Computed values

Ag3Pd5 (C2/m), C2/m order with 46% unlike pairs | HSE06 | calculated band gap E_g 0.00 eV
Pb2GeCl6 (C2/m), on the lattice of Pb2GeBr6 | LDA | harmonic mean of the directional hole effective masses 1.919 m_0
LaAlHfO5 (C2/c, no. 15) | DD-r²SCANH | strong-absorption onset (α = 10 μm⁻¹) 7.250 eV | 589 nm reflectivity 9.122 % | index of refraction n for 589 nm light 1.865 | extinction coefficient at 589 nm 0.000 | index of refraction n for 193 nm light 2.205 | extinction coefficient at 193 nm 0.005
Cr3Co (Pm-3n), +0.8% uniaxial strain along [001] | HSEsol | total magnetic moment per atom 0.74 μB/atom
Pb3SnSeSTe2 (Cm, no. 8) | r²SCAN+rVV10 (remark: doubtful: it includes the strain energy of another functional's geometry) | E − E(Pm order, 40% unlike pairs) -2.959 meV atom⁻¹
Pt5LiAg2 (I4/mmm), +3% biaxial strain in the (001) plane, other dimensions held | PBEsol | electronic density of states near the Fermi level (within about 0.2 eV) 0.683 states/eV per atom | E_strain 32.61 meV atom⁻¹ | direction-averaged in-plane stress σ_ip (positive for tension) 11.05 GPa
sulphur (P3_221, no. 154) | PET-MAD-S 1.6 (machine-learned potential) | min. optical phonon freq. at Γ (imag. as negative) 96.70 1/cm
Li6Si (R-3m, no. 166) | LDA | volume 15.3 A^3/atom
Ag2BiPO6 (C2/m) | vdW-DF-cx | calculated band gap E_g 0.28 eV
Ca4Au3Sb (I4/mmm, no. 139) | PBEsol | bulk elastic modulus 54 GPa
Mg5Au3 (Cmmm, no. 65) | LDA (remark: doubtful: it includes the strain energy of another functional's geometry) | enthalpy of formation -0.53 eV per atom
C6H12N2Te4 (P-1, no. 2) | r²SCAN+D3(BJ) | enthalpy of formation 0.02 eV per atom
PtNi7 (P-6m2, no. 187) | MEAM (force field) | volume 11.5 A^3/atom
Ti3Pt3Ge2Si (Imm2, no. 44), +1.6% biaxial strain in the (001) plane | MACE-MPA-0 (machine-learned potential) | volume 17.9 A^3/atom
Y2Co5P2 (P4/mmm, no. 123) | LDA | calculated band gap E_g 0.00 eV
Cd2Sn2SiO8 (C2/m, no. 12) | PBEsol+D3 (remark: doubtful) | harmonic mean of the directional hole effective masses 1.329 m_0
ordered Mg0.5Cd0.5SnO2 (Cmmm, no. 65), on the lattice of MgCdZn2O4 | EV93 | calculated band gap E_g 0.00 eV
Pt3Ni4 (R3, no. 146) | r²SCAN+rVV10 | enthalpy of formation -0.06 eV per atom
YMn2Sn2 (I4/mmm, no. 139) | r2SCAN (remark: not the ground state) | total magnetic moment per atom 1.57 μB/atom
ordered Mg0.5Cd0.5TlF3 (P4/mmm, no. 123), at 6 GPa | LDA | m_e* 0.45 m_0
lithium uranate (I4/mmm, no. 139) | TASK | harmonic mean of the directional hole effective masses 3.425 m_0
calcium orthostannate (Pbam, no. 55), -1.5% biaxial strain in the (001) plane | rigid-ion Morse (force field) | volume 12.9 A^3/atom; vs lab value: unstrained Ca2SnO4 (Pbam): volume 13.02 Å³/atom (diffraction)
Ga2AlP2As (I4/mmm), on the lattice of In2AlP2As | r2SCAN | electronic density of states near the Fermi level (within about 0.2 eV) 0.554 states/eV per atom
scheelite-type lead(II) tungstate | PBEsol | enthalpy of formation -1.94 eV per atom; vs lab value: formation enthalpy -1121 kJ/mol (tetragonal)